DFT results

Compound & Space group & Case & expt. & Functional & Remark & Result \\
\hline
TaCu2In & Fm-3m & - & - & DFT-HSE06 & without LO-TO splitting & highest-frequency Γ mode without LO–TO splitting 181 cm-1 \\
KAuCl2 & R-3m & - & - & DFT-PBEsol & - & calculated E$_{gap}$ 3.58 eV \\
barium strontium tantalum oxide (Ba$_{3}$SrTa$_{2}$O$_{9}$) & P$\bar{3}$m1, No. 164 & +2% isotropic strain within the (0001) plane & - & DFT-r2SCAN & - & lattice strain perpendicular to the (0001) planes -2.302 % \\
ZrGeO4 & Cmmm & +0.75% biaxial strain in the (001) plane & unstrained ZrGeO4 (I41/a): volume = 10.41 Å³/atom (diffraction) & SG4 & - & atomic volume 11.2 Å³ per atom \\
Ba-Au compound Ba$_{2}$Au & Cmce, No. 64 & - & - & DFT (LDA) & - & DOS near E$_{F}$ (about ±0.2 eV) 0.846 states/eV per atom \\
CsCl-type iron monosilicide & - & +2% isotropic strain within the (111) plane & - & DFT-r2SCAN & - & atomic volume 10.4 Å³ per atom \\
Rh-Ni-Mg-In compound Rh$_{2}$Ni$_{2}$Mg$_{3}$In & Fmmm, No. 69 & +3% biaxial strain parallel to (100), zero out-of-plane strain & - & DFT-PBEsol & - & minimum optical phonon frequency ω$_{min}$ at the Γ point (imaginary modes negative) 62.17 cm-1 \\
hafnium oxide & Pca2$_{1}$, No. 29 & -3% biaxial strain parallel to (001), zero out-of-plane strain & unstrained HfO2 (phase not stated): smallest direct gap = 5.9 eV & DFT (LDA) & - & calculated E$_{g}$^dir 4.485 eV \\
NaIrSSe & R3m & - & - & DFT-HSE06 & - & calculated E$_{gap}$ 1.81 eV \\
silver cadmium indium sulfide (AgCd$_{2}$InS$_{4}$) & I$\bar{4}$2m, No. 121 & - & - & DFT-PBEsol & - & atomic volume 24.3 Å³ per atom \\
NaRa$_{2}$O$_{6}$Br & Fm$\bar{3}$m, No. 225 & -1.5% biaxial strain parallel to (001), zero out-of-plane strain & - & DFT-r2SCAN & - & minimum optical phonon frequency ω$_{min}$ at the Γ point (imaginary modes negative) 97.17 cm-1 \\
ordered Mg$_{0.25}$Hg$_{0.75}$S$_{0.5}$Te$_{0.5}$ & Amm2, No. 38 & - & - & DFT-r2SCAN & - & atomic volume 29.9 Å³ per atom \\